Computed values

r²SCAN, against HSE06's band edges predicts that Al on the Mg site in Mg2GeO4 (No. 227) has a donor ionization energy ΔED from the conduction band edge of 0.52 eV and a deepest defect level measured from the nearest band edge of 0.52 eV.
isotropic Eliashberg theory in r²SCAN predicts that TaNb6Al (No. 139) has an isotropic Eliashberg Tc of 10.0 K.
Meep, on r²SCAN predicts that Pd5GaI2 (I4/mmm) has a wire-grid polarizer extinction ratio at 193 nm of 26.5 dB and a wire-grid polarizer transmittance at 193 nm of 29 %.
DFT-r2SCAN gives VFe9Co2Si4 (No. 166) a net spin moment of 1.17 μB per atom.
DFT-HSE06 gives ordered FeSe1.5S0.5 (No. 7) a computed Eg (direct) of 2.12 eV.
DFT-HSE06 predicts that Ni2Zr3S6 (R3c) has a computed Eg (direct) of 1.39 eV.
DD-r²SCANH with spin-orbit coupling gives InZrI3 (No. 162) a DD-r2SCANH minimum direct gap minus fundamental gap of 0.05 eV.
DFT-r2SCAN gives VOF3 (No. 88) an incompressibility of 20 GPa.
DFT-r2SCAN gives the (203) surface plane of SrCaF (No. 129) a specific surface energy of 0.47 J/m².
DFT-r2SCAN gives Ga2Al5 (No. 164) a D_calc of 3.97 g/cm3, a cohesive energy of 3.35 eV atom⁻¹ and a Fermi-level density of states of 0.351 per eV per atom.
r²SCAN+U gives Ti2VO6 (No. 136) a maximum on-site magnetic moment of 0.81 μ_B, a magnetization of 0.00 T and a lowest energy among non-FM spin configurations, referenced to FM of -2 meV per magnetic atom.
r²SCAN+rVV10 gives NaLiSn2Br3Cl3 (No. 146) (remark: without LO-TO splitting) a maximum zone-center phonon frequency (no LO-TO splitting) of 272 cm⁻¹.
HSEsol gives AcAs (No. 225) a static relative permittivity of 42.2.
DFT-r2SCAN predicts that PaS (No. 225) has a D_calc of 10.40 g/cm3, a formation energy with respect to competing phases of -83 meV atom⁻¹, a cohesive energy of 6.40 eV atom⁻¹ and a Fermi-level density of states of 1.92 per eV per atom.
r²SCAN+U gives Al2TiV2O10 (No. 2) (temperature: 300) a r2SCAN+U Boltzmann-transport lattice thermal conductivity κl along the highest-κ direction at 300 K of 10.48 W/mK, an average lattice thermal conductivity of the isotopically pure crystal at 300 K (BTE, r2SCAN+U) of 9.21 W/mK, a Γ_4ph/Γ_total of heat-carrying phonons at 300 K (r2SCAN+U, BTE) of 3.0 %, a Λ50 (r2SCAN+U phonon BTE, 300 K) of 49.8 nm, a r2SCAN+U phonon thermal conductivity in the a direction at 300 K from Boltzmann transport theory of 9.70 W/mK and a κ_lat,b (300 K, BTE, r²SCAN+U) of 7.42 W/mK.
DFT-r2SCAN predicts that the (211) surface plane of CsZn2P2 (No. 139) has an E_vac − EF of 3.91 eV.
a model fitted to full electron-phonon transport (PBEsol, on bands fitted to HSE06's, with spin-orbit coupling) gives α-SnS (Pnma) (carriers: electrons) a peak directionally averaged thermoelectric power factor for electrons, predicted by a model fit to full matrix elements of 6.9 μW/(cm K²).
r²SCAN+U gives RhVO4 (No. 7) (nonmagnetic calculation) a D_calc of 5.95 g/cm3.
DFT-HSE06 predicts that orthorhombic CuGeO3 (No. 51) has a computed Eg (direct) of 3.95 eV. Experimentally, CuGeO3 (dehydrated dioptase type, R-3) has a band gap of 3.47 eV (powder, 300 K, UV-VIS reflectance).
r²SCAN+D4 predicts that Ti2OTe2 (No. 139) has a shear modulus of 29 GPa and a Young modulus of 70 GPa.
DFT-r2SCAN gives the (101) surface of CuAlAs2 (P-421m) an IP of 4.97 eV.
r²SCAN with the gap of G0W0@r²SCAN, with independent particles gives Hf3CoRh2Bi3 (No. 44) (gap: G0W0, wavelength: 365, period: 100, width: 30, height: 150) an optical constant n of the film at a wavelength of 365 nm of 3.97 and a film extinction coefficient at 365 nm of 2.81.
DFT-r2SCAN gives LiPt2In2Sn (P63/mmc) a cell volume per atom of 18.7 Å³ per atom.
r²SCAN+rVV10 gives CsCu2VTe4 (No. 40) a D_calc of 5.55 g/cm3 and a cohesive energy of 3.53 eV atom⁻¹.